formula	space group	case	functional	remark	result	measured
Pb₂FeTaO₆	P4/mmm, tetragonal	[110]–[001] shear strain: +5.4%	DFT (PBEsol)	not the ground state	total magnetic moment per atom 0.38 μ_B/atom	-
HfWSi₂O₈	C2/m, monoclinic	-	DFT (PBE)	-	D(E) averaged from about 0.4 eV below to about 0.4 eV above EF 0.220 states/eV per atom	-
Pd₈PI	P-4, tetragonal	uniaxial [110] strain of -2%	DFT (PBE)	-	cell volume per atom 16.5 Å3/atom	-
Pb₅Zr₃Sn₂O₁₅	R3m, rhombohedral	-	MACE-MPA-0 (machine-learned potential)	-	wavenumber of the lowest-lying optical phonon at the Brillouin zone centre (negative if imaginary) -58.38 1/cm	-
ZnSnBr₆	-	two-dimensional structure	PBE+D3(BJ)	-	calculated energy gap 1.80 eV	-
cubic PbTiO₃	Pm-3m, cubic	-	SevenNet-l3i5+D3(BJ) (machine-learned potential)	-	cell volume per atom 12.3 Å3/atom	PbTiO3 (P4mm): volume 12.66 Å³/atom (90 K, diffraction)
C₅Si	P3m1, trigonal	-0.75% biaxial strain parallel to (0001)	non-SCC DFTB+LJ (tight binding)	-	calculated energy gap 4.97 eV	-
Ge3Sn3N8	P-6	-	MACE-MPA-0 (machine-learned potential)	-	bulk modulus B 121 GPa	-
MnS	R-3m, rhombohedral	-1.5% biaxial strain parallel to (0001)	DFT (PBE)	-	cell length a 3.585 Å; c-axis lattice parameter 8.941 Å; calculated density 4.354 g/cc; mean NN distance 2.551 Å; distance from manganese to the closest atom in its first coordination shell 2.551 Å; maximum distance from Mn to its first-shell neighbors 2.551 Å	unstrained MnS (α, cubic, Fm-3m): density 4 g/cm³ (298 K)
antiferrodistortive SrTiO₃	-	-	DFT (r2SCAN)	doubtful: it includes the strain energy of another functional's geometry	formation enthalpy -3.50 eV/atom	SrTiO3 (cubic, Pm-3m): formation enthalpy -1670.7 kJ/mol (298 K)
ScInGa₂O₆	P3m1, trigonal	+0.5% biaxial strain parallel to (0001)	r²SCAN0	-	calculated energy gap 4.70 eV	-
La2YLuO6	P3m1	-	DFT (PBEsol)	without LO-TO splitting	highest-frequency Γ mode without LO–TO splitting 545 1/cm	-
VSn₂PtS₈	-	two-dimensional structure	DFT-LDA	-	total magnetic moment per atom 0.08 μ_B/atom	-
MnFeTe₂	P-3m1, trigonal	+1% biaxial strain parallel to (0001)	MACE-MPA-0 (machine-learned potential)	-	strain energy 1.035 meV per atom; average of the two in-plane principal stresses (tension taken as positive) 0.799 GPa	-
Cs₂LaYZn₂Te₆	C2/m, monoclinic	uniaxial [001] strain of -1%	DFT (PBE)	-	calculated energy gap 1.52 eV	-
ordered Ge₀.₂₅Si₀.₇₅O₂	Cmmm, orthorhombic	-	PW91	doubtful: it includes the strain energy of another functional's geometry	energy relative to the Immm ordering -2.462 meV per atom	-
PbAlGeH	P3m1	-	RPBE	-	cell volume per atom 20.1 Å3/atom	-
BaSr₂Zr₃O₉	P-3m1, trigonal	-	LDA+U	-	me* 0.47 m₀	-
HfTiZr2O8	P-42m	-	DFT (r2SCAN)	doubtful	me* 2.04 m₀	-
BaBr2	Fm-3m	on the lattice of BaCl2	DFT (PBE)	-	mean NN distance 3.201 Å; ⟨d⟩ from the Br site to its 4 NNs 3.201 Å	-
BeO	F-43m	+1.6% biaxial strain in the (111) plane	DFT (PBE)	-	strain energy 5.466 meV per atom; average of the two in-plane principal stresses (tension taken as positive) 7.980 GPa	-
2H-WSe₂	-	-1% biaxial strain parallel to (0001)	PET-OMAD-S+D3(BJ) (machine-learned potential)	-	strain energy 3.110 meV per atom; average of the two in-plane principal stresses (tension taken as positive) -2.687 GPa	-
Mg₃FeB₈	Cmmm, orthorhombic	+1.5% biaxial strain parallel to (001), zero out-of-plane strain	DFT (r2SCAN)	-	D(E) averaged from about 0.4 eV below to about 0.4 eV above EF 0.270 states/eV per atom; spin polarization near the Fermi level -14.24 %; maximum local spin moment 3.029 μ_B	-
ordered Mg₀.₅Zn₀.₅O	Cm, monoclinic	uniaxial [010] strain of +3%	rigid-ion Morse (force field)	-	strain energy 2.544 meV per atom; stress along the uniaxial loading direction (positive for tension) 2.151 GPa	-
NaCd	Pmmn, orthorhombic	-	DFT (PBEsol)	-	D(E) averaged from about 0.2 eV below to about 0.2 eV above EF 0.388 states/eV per atom	-
bcc Fe	Im-3m	-	optB86b-vdW	-	bulk modulus B 213 GPa	bulk modulus 170 GPa (α)
Pd₂Ni₂SiGe₃	Pm, monoclinic	+2% biaxial strain parallel to (001)	SevenNet-l3i5 (machine-learned potential)	-	cell volume per atom 14.9 Å3/atom	-
W₂V₂Se₃Te₅	P3m1, trigonal	in the unit cell of W₂Mo₂Se₃Te₅	rev-vdW-DF2	-	mean NN distance 2.618 Å; ⟨d⟩ from the V site to its 6 NNs 2.600 Å	-
VNCl	Cmmm, orthorhombic	under an applied pressure of 2 GPa	hybrid DFT (HSE06)	-	maximum local spin moment 1.176 μ_B	-
SnSi₂Ge₃	C222, orthorhombic	-	DFT (PBEsol)	-	cell length a 5.729 Å; b lattice parameter 17.17 Å; c-axis lattice parameter 5.742 Å; calculated density 4.617 g/cc; mean NN distance 2.451 Å; distance from germanium to the closest atom in its first coordination shell 2.419 Å	-
ordered Sn₀.₂Si₀.₈C	P3m1, trigonal	-	GFN1-xTB (tight binding)	-	cell volume per atom 11.7 Å3/atom	-
RuSi₂	Fm-3m, cubic	-	DFT (PBEsol)	-	cell volume per atom 15.0 Å3/atom	-